Formula  Space group  System  experiment  Theory  Remark  Result
CdI2-type platinum dioxide  -  -  -  HSE06@PBE  -  calculated smallest direct gap 3.437 eV
cubic ThB6 (thorium hexaboride)  Pm-3m, #221  lanthanum replacing thorium, 1 of 4 replaced  -  PET-OMat-S (machine-learned potential)  -  substitution energy -0.51 eV
tetragonal In4CuAg(100) slab  I422, #97  d_slab = 13.5 Å  -  revPBE  doubtful: it includes the strain energy of another functional's geometry  surface energy 0.48 J/m²
trigonal AlGaInP3  P3m1, #156  -  -  DFT (PBEsol)  -  calculated widest gap near the Fermi level 1.056 eV; calculated gap between filled and empty levels 1.056 eV
orthorhombic LaAlO3 (LAO)  Imma, #74  -  -  DFT (PBEsol)  -  lattice constant a 5.339 Å; lattice constant b 7.538 Å; lattice constant c 5.362 Å
B2 ruthenium aluminide(110) slab  Pm-3m, #221  d_slab = 12.5 Å  -  revPBE  doubtful: it includes the strain energy of another functional's geometry  surface energy 2.07 J/m²
cubic Co6VTiN2  Fm-3m, #225  -  -  MACE-MPA-0 (machine-learned potential)  -  volume 10.4 Å³ per atom
rhombohedral ordered W0.5Mo0.5B2  R3m, #160  -  -  r2SCAN meta-GGA  -  density of states within about 0.4 eV of the Fermi level 0.265 states/eV per atom
cubic IrSrP  P213, #198  -  a = 6.325 Å (powder diffraction)  DFT (PBEsol)  -  lattice constant a 6.309 Å
monoclinic Pt2TiS2Se4  Cm, #8  2D slab, 2-layer stack  -  r²SCAN+D3(BJ)  doubtful  electron affinity 5.29 eV
SnGeO4  -  (010) film, about 7 Å thick (on the ordered crystal's own axes), with Se for the outermost O  -  DFT (PBEsol)  -  mean distance to the nearest neighbour 2.021 Å; height between the outermost atoms 9.127 Å; distance from a replaced site to the nearest atom of the rest of the film 2.352 Å
HfIr3  -  (111) film, about 9 Å thick, with Ta for the outermost Hf  -  r2SCAN meta-GGA  -  work function 5.10 eV
inverse spinel magnesium gallate  Imma, #74  neutral magnesium vacancy, vs. pure elements, 28 atoms/cell  -  r²SCAN+D3(BJ)  doubtful: it includes the strain energy of another functional's geometry  formation energy 9.78 eV
rhombohedral Ga4PtRhLi2(10-10) slab  R-3m, #166  d_slab = 6.3 Å  -  DFT (PBE)  -  mean distance to the nearest neighbour 2.581 Å; distance between the film's outermost nuclei 5.771 Å; shortest distance between two atoms 2.452 Å
trigonal PtTe2 (platinum ditelluride)  P-3m1, #164  neutral platinum-on-tellurium antisite defect, 27-atom supercell, Pt-rich conditions  -  SevenNet-0 (machine-learned potential)  -  formation energy 0.20 eV
monoclinic BiSb3SeTe5  Cm, #8  neutral antimony vacancy (site 3 of 3), vs. pure elements, 30 atoms/cell  -  PBE+D4  doubtful: it includes the strain energy of another functional's geometry  formation energy 1.90 eV